Calculated properties

[revTPSS] perovskite VCdO₃: net magnetic moment = 0.2 μB per atom
[HSE06@PBE] GaPO₄ (space group I-4, tetragonal): calculated band gap = 6.5 eV [lab value: GaPO4 (P3121): band gap 7.1 eV]
[r2SCAN meta-GGA] Ni₄Lu₃YSb₄ (space group P-43m, cubic), at 3 GPa (remark: without LO-TO splitting): highest zone-center phonon frequency = 226 cm⁻¹
[DFT-LDA] ZrNb3Si4 (space group Pm): density of states within about 0.2 eV of the Fermi level = 0.512 states/eV per atom
[PBEsol+U] ZrZnK₂O₄ (space group F-43m, cubic), at 1.5 GPa: calculated smallest direct gap = 2.252 eV
[DFT-LDA] CoRuB (space group Fmmm, orthorhombic): calculated band gap = 0.0 eV
[PET-OMat-S (machine-learned potential)] ordered VSn₀.₅Si₀.₅H (space group Pmm2, orthorhombic): formation energy = -0.1 eV per atom
[rev-vdW-DF2] CsCl-type AlIr: bulk modulus = 230 GPa
[PET-MAD-S 1.6 (machine-learned potential)] Ca₃PF₃ (space group Pm-3m, cubic): lowest optical phonon at the zone centre (negative if imaginary) = -144.3 cm⁻¹
[DFT (PBEsol)] TiSi₃O₈ (space group P3m1, trigonal), +2.4% uniaxial strain along [1-100]: lattice constant a = 5.464 Å, lattice constant c = 8.924 Å, density = 1.905 g/cm³, mean distance to the nearest neighbour = 1.633 Å, shortest distance from Ti to its first shell of neighbours = 1.770 Å, longest distance from Ti to its first shell of neighbours = 1.809 Å
[GLLB-SC] AlGaO₃ (space group Cm, monoclinic), +3% uniaxial strain along [100]: mean electron effective mass = 0.37 electron masses
[r2SCAN meta-GGA] NaMgAs (space group P4/nmm), -1% uniaxial strain along [100]: calculated smallest direct gap = 1.679 eV
[EAM (force field)] fluorite-type CuAl₂, at 5 GPa: volume = 16 Å³ per atom [lab value: CuAl2 (I4/mcm) at ambient pressure: volume 14.96 Å³/atom (diffraction)]
[rev-vdW-DF2] PdSeS (space group Pca2₁, orthorhombic) (remark: doubtful): lattice constant b = 7.382 Å
[PET-OMat-S (machine-learned potential)] PtNiGeSi (space group Pm): lowest optical phonon at the zone centre (negative if imaginary) = 62.63 cm⁻¹
[DFT (PBEsol)] Mg2Cu3Zn (space group R-3m): density of states within about 0.2 eV of the Fermi level = 0.401 states/eV per atom
[r2SCAN meta-GGA] LaCu2 (space group P6/mmm): volume = 21 Å³ per atom [lab value: volume 20.81 Å³/atom (diffraction)]
[PET-OMat-S (machine-learned potential)] CuRb₅Se₃ (space group P-62m, hexagonal), +3% biaxial strain in the (11-20) plane: energy relative to the unstrained cell = 3.269 meV/atom, mean in-plane stress, positive in tension = 0.445 GPa
[LAK] SnMgO₂ (space group Imma, orthorhombic), -3.6% uniaxial strain along [010]: calculated band gap = 1.5 eV
[revTPSS] ordered CaBr₁.₅Cl₀.₅ (space group Pm, monoclinic), -1.2% uniaxial strain along [001] (remark: doubtful): hole mass (harmonic mean over directions) = 1.417 m_e
[mBJ] HfGeSi₂O₈ (space group Pmmm, orthorhombic): hole mass (harmonic mean over directions) = 2.362 m_e
[DFT (PBEsol)] BiSbBr6, sheet (remark: without LO-TO splitting): highest zone-center phonon frequency = 200 cm⁻¹
[DFT-LDA] ScBN₂ (space group Aem2, orthorhombic): density of states within about 0.2 eV of the Fermi level = 0.049 states/eV per atom
[DFT-LDA] ZrTiN2 (space group P2/m), -1.2% uniaxial strain along [001]: calculated band gap = 0.0 eV